First-principles data

## α-LiBO2, -1% biaxial strain in the (001) plane
PET-MAD-S 1.6 (machine-learned potential) results
V/N: 9 Å³/atom
observed: unstrained LiBO2 (P21/c): volume = 9.26 Å³/atom (diffraction)

## orthorhombic HfZrTi2Si8 [Amm2, No. 38], +2% biaxial strain in the (001) plane
r2SCAN results
a: 7.362 Å
lattice parameter b: 3.670 Å
lattice parameter c: 13.96 Å
ρ_calc: 5.194 g/cc
average nearest-neighbor distance ⟨dNN⟩: 2.563 Å
min. Ti–1NN distance: 2.653 Å

## monoclinic InAlAsSb [Pm, No. 6], on the lattice of GaAlAsSb
B3LYP results
calculated minimum direct band gap: 1.220 eV

## AlN [F-43m], -2% biaxial strain in the (111) plane
PBE results
V/N: 10 Å³/atom
observed: unstrained AlN (P63mc): volume = 10.43 Å³/atom (diffraction)

## rhombohedral MoCoAl10 [R-3, No. 148], -1% uniaxial strain along [1-100]
EAM (force field) results
V/N: 16 Å³/atom

## MgCd2ZnO4 [Cm], -2.25% uniaxial strain along [100], other dimensions held
PBEsol results
calculated bandgap energy: 0.4 eV

## tetragonal LuYAu2Bi4 [P4mm, No. 99]
PBEsol results
V/N: 25 Å³/atom

## tetragonal BaCo2F8 [I4/mmm, No. 139]
PBE+U results
maximum local spin moment: 3.190 Bohr magnetons

## hexagonal B2NP [P-6m2, No. 187], at 1 GPa
PBE+D3(BJ) results
calculated minimum direct band gap: 0.423 eV

## monoclinic In3GaS4 [Pm, No. 6], on the lattice of In3GaSe4
HSE06@PBE results
calculated minimum direct band gap: 1.205 eV

## tetragonal BAlN2 [P-4m2, No. 115]
PBEsol results
V/N: 8 Å³/atom

## BeSnAs2 [R3m]
PBEsol results
remark: doubtful: the gap is so narrow that the bands may be crossed or inverted
calculated bandgap energy: 0.0 eV

## rhombohedral Al4C2Ge [R3m, No. 160]
LDA results
formation energy per atom: 0.1 eV atom⁻¹

## rhombohedral Al2SeS [R3m, No. 160]
SevenNet-l3i5+D3(BJ) (machine-learned potential) results
formation energy per atom: -0.8 eV atom⁻¹

## cubic In [Pm-3m, No. 221]
PBEsol results
density of states within about 0.2 eV of the Fermi energy: 0.531 states/eV per atom
⟨vF⟩: 13.70 10⁵ m/s
elastic modulus C11: 90.08 GPa
elastic modulus C12: 16.73 GPa
elastic modulus C44: -5.53 GPa

## hexagonal MoSSe [P-6m2, No. 187]
HSE06 results
calculated bandgap energy: 1.1 eV
observed: MoSSe (P3m1): optical gap = 1.68 eV (film, 1 layer, photoluminescence)